Calculated properties

r2SCAN+rVV10 run on HfNb2TiC4 in C2/m, under biaxial strain of -1% in the (100) plane finished: DOS within ~0.2 eV of E_F = 0.309 states/eV per atom
PBEsol run on B2 CaCd in Pm-3m finished: DOS within ~0.2 eV of E_F = 0.642 states/eV per atom
r2SCAN run on Cd3SiGe2N6 in C2/m, on the lattice of Zn3SiGe2N6 finished: average nearest-neighbor distance = 1.994 angstrom, mean distance between the cadmium site and the 6 closest atoms = 2.276 angstrom
HSE06@PBE run on CsRbSn2Br6 in P4/mmm, +1% biaxial strain in the (100) plane finished: computed E_gap = 1.0 eV
PBE run on MoCrO4 in Cmm2, -1% uniaxial deformation along [100] finished: net spin moment = 0.0 μB/atom
PET-MAD-S 1.6 (machine-learned potential) run on rhombohedral LiNbO3 in R3c (remark: without LO-TO splitting) finished: highest Γ-point phonon frequency = 861 cm-1; vs observed: LiNbO3 (R-3): highest zone-centre phonon 738 cm⁻¹ (powder, Raman scattering)
MACE-MPA-0 (machine-learned potential) run on Ru3Rh in P-6m2 finished: K_0 = 337 GPa
rev-vdW-DF2 run on GeSe, two-dimensional (2D) nanosheet finished: computed E_gap = 1.1 eV
PBEsol run on Zr2CN in P4/mmm, +2.25% uniaxial deformation along [100] finished: atomic volume = 12 Å³/atom
WC run on NaTaSO2 in P4/mmm (remark: doubtful) finished: hole conductivity effective mass (directional harmonic mean) = 0.470 mₑ
r2SCAN run on Ga2Al3Sb5 in Imm2, under biaxial strain of -0.75% in the (100) plane finished: electron effective mass m* = 0.17 mₑ
r2SCAN+D3(BJ) run on W4Se7Te in Pm, under biaxial strain of +1.6% in the (001) plane finished: atomic volume = 22 Å³/atom
PBE+U run on Ca3InFeO6 in R-3c finished: net spin moment = 0.0 μB/atom
r2SCAN run on Pb3Sn2ZnS6 in P4mm finished: electron effective mass m* = 0.33 mₑ
AM05 run on V2SeP in P-6m2 finished: DOS within ~0.2 eV of E_F = 0.651 states/eV per atom, mean carrier speed at the Fermi energy = 3.040 10⁵ m/s
PW91 run on Sr2NbTiO6 in P4/mmm finished: atomic volume = 13 Å³/atom
SCAN run on CrO in P42/mmc, under biaxial strain of +0.8% in the (001) plane finished: net spin moment = 0.0 μB/atom
r2SCAN run on Mg2TiSiO6 in R3, ε_biax = +1.6% in the (10-10) plane, all other strains zero finished: average nearest-neighbor distance = 1.867 angstrom, distance from magnesium to the closest atom in its first coordination shell = 2.037 angstrom, distance from Mg to its farthest first-shell neighbor = 2.208 angstrom
PBEsol+D3 run on cubic diamond (C), under biaxial strain of -0.5% in the (001) plane finished: hole conductivity effective mass (directional harmonic mean) = 0.344 mₑ; vs observed: C (diamond, Fd-3m): hole mass 1.1 m_e (single crystal, effective mass from Hall data, natural p-type, Hall measurements)
PBEsol run on Ba3ZrSn2O9 in P4/mmm finished: computed E_gap = 1.5 eV
PBE run on HfMoO5 in Pm, under biaxial strain of -3% in the (001) plane finished: a-axis length = 3.857 angstrom, unit-cell parameter b = 3.680 angstrom, length of lattice vector c = 6.682 angstrom, calculated density = 6.265 g/cm³, average nearest-neighbor distance = 1.877 angstrom, distance from hafnium to the closest atom in its first coordination shell = 1.961 angstrom
PBEsol run on TaNbSb2O10 in Pm, ε_biax = +1.5% in the (100) plane, all other strains zero finished: electron effective mass m* = 0.50 mₑ
r2SCAN+D3(BJ) run on NbMo3S6Se2 in Pm finished: calculated density = 5.368 g/cm³, average nearest-neighbor distance = 2.431 angstrom, a-axis length = 5.621 angstrom, unit-cell parameter b = 3.247 angstrom, length of lattice vector c = 12.39 angstrom, conventional-cell β = 90.11 deg
AM05 run on TaAg3 in Pm-3m, +3% uniaxial deformation along [111] finished: atomic volume = 17 Å³/atom